Calculated properties

Calculations on C2HfSi (R3m) (-2% uniaxial strain along [0001]) with HSE06@PBE yield a computed bandgap of 2.11 eV.

In experiments on unstrained BP (F-43m), the band gap is 2.0 eV (300 K). Calculations on zinc-blende boron phosphide (-3% uniaxial strain along [111]) with GW (G₀W₀@PBE) yield a computed bandgap of 1.58 eV.

In experiments on unstrained LiZnN (F-43m), the band gap is 1.91 eV (at an unstated temperature). Calculations on half-Heusler lithium zinc nitride (+3% biaxial strain in the (111) plane, other dimensions held) with PBE0@PBE (remark: doubtful: a single step from semilocal orbitals may not be sound here) yield a computed bandgap of 2.07 eV.

Experiment gives unstrained GaP (zincblende, F-43m) a band gap of 2.25 eV (300 K). With PBEsol0, we obtain for gallium phosphide (+1.5% biaxial strain in the (001) plane) a computed bandgap of 2.62 eV.